HSE06 predicts that HfPdCoGa in F-43m (remark: without LO-TO splitting) has a highest zone-center phonon frequency of 187 cm-1.
PET-OMAD-S (machine-learned potential) predicts that Ba$_2$Ag$_2$HfSe$_4$S in Cm (remark: without LO-TO splitting) has a highest zone-center phonon frequency of 249 cm-1.
PBEsol predicts that Zn2GaMg in Pmma (remark: without LO-TO splitting) has a highest zone-center phonon frequency of 264 cm-1.
HSE06+D3 predicts that CO2 in P42/mnm (at 4 GPa) (remark: without LO-TO splitting) has a highest zone-center phonon frequency of 2442 cm-1. In experiments on CO2 (alpha-CO2 (cubic), Pa-3), the highest zone-centre phonon is 2344 cm⁻¹ (film, 65 K, infrared transmission spectroscopy).
Stillinger-Weber (force field) predicts that Hg2Zn3Te5 in R3m (remark: without LO-TO splitting) has a highest zone-center phonon frequency of 270 cm-1.
PET-OMAD-S (machine-learned potential) gives Nb$_3$Mo$_5$ in P4/mmm (remark: without LO-TO splitting) a highest zone-center phonon frequency of 254 cm-1.
MACE-MPA-0 (machine-learned potential) predicts that Cr$_4$AlN$_3$ in P6$_3$/mmc (remark: without LO-TO splitting) has a highest zone-center phonon frequency of 469 cm-1.
PET-OMat-S (machine-learned potential) predicts that LuRu$_2$GaC in Cmcm (remark: without LO-TO splitting) has a highest zone-center phonon frequency of 930 cm-1.